First-principles data

PBE predicts that the (110) surface of B2 CoTi [Pm-3m] (4.2 Å film) (remark: doubtful) has a density of states within about 0.2 eV of the Fermi level of 1.000 states/eV per atom and a largest spin moment on one atom of 0.000 μB.
r²SCAN predicts that a two-dimensional structure of BiScSn2Sb2Te8 (remark: doubtful: it includes the strain energy of another functional's geometry) has a formation energy of -0.40 eV per atom.
TPSS gives YMn6Ge6 [P6/mmm] a density of states within about 0.4 eV of the Fermi level of 0.485 states/eV per atom, a spin polarisation near the Fermi level of 5.09 % and a largest spin moment on one atom of 2.075 μB. As measured, YMn6Ge6 (P6/mmm) has an ordered moment of 1.98 μB (for Mn, 2 K, neutron diffraction).
HSE06 predicts that a two-dimensional structure of Bi3SbTe3Se3 (remark: doubtful: it includes the strain energy of another functional's geometry) has an energy of mixing from Bi3SbTe6 and Bi3SbSe6 as such sheets of 12.46 meV/atom.
LDA gives the (11-20) surface of GaBP2 [P3m1] (3.5 Å film) (remark: doubtful: it includes the strain energy of another functional's geometry) a surface energy of 0.74 J/m².
PBE predicts that a two-dimensional structure of trigonal WSTe [P-3m1] (N = 5 layers) (remark: doubtful: the gap is so narrow that the bands may be inverted) has a hole mass (harmonic mean over directions) of 0.453 m_e.
r2SCAN+rVV10 gives Fe on the Mo site in hexagonal MoWTe4 [P-6m2] (substituted fraction x = 1/4) a substitution energy of 1.78 eV.
PBE predicts that rhombohedral ZnMgSi2O6 [R3] has a density of 4.366 g/cm³, a mean distance to the nearest neighbour of 1.832 Å, a lattice constant a of 4.792 Å, a lattice constant c of 13.88 Å and a mean distance from Si to its 6 nearest neighbours of 1.812 Å.
PBEsol gives wurtzite BP(10-10) [P6_3mc] (d_slab = 11.0 Å) an electron affinity of 4.54 eV.
PBEsol gives a sheet of ZrTiSe4 a work function of 5.34 eV.
MACE-MPA-0 (machine-learned potential) predicts that rhombohedral AgCoAs4(11-20) [R-3m] (d_slab = 4.2 Å) has a surface energy of 0.36 J/m².
PET-OMat-S (machine-learned potential) gives orthorhombic NiCo2Fe3(010) [Cmmm] (d_slab = 17.5 Å) a surface energy of 2.36 J/m².